Calculated properties

| compound | symmetry | case | method | volume [Å³/atom] | lab value |
|---|---|---|---|---|---|
| PbZnS2 | R-3m | at 2 GPa | DFT (PBE) | 21 | - |
| YGa3 | Pm-3m | - | DFT (PBE) | 20 | - |
| K2Te | Fm-3m | at 4 GPa | DFT (r2SCAN) | 38 | K2Te (Fm-3m) at ambient pressure: volume = 45.15 Å³/atom (diffraction) |
| PbCdF4 | R-3m | - | SevenNet-0 (machine-learned potential) | 16 | - |